| Formula | Symmetry | Method | Mean atomic volume [Å³/atom] | lab value |
|---|---|---|---|---|
| SrCuSF | P4/nmm | r2SCAN | 16.8 | volume 16.94 Å³/atom (diffraction) |
| MnPt$_{3}$O$_{8}$ | Pmc2$_{1}$ | HSE06 | 11.0 | - |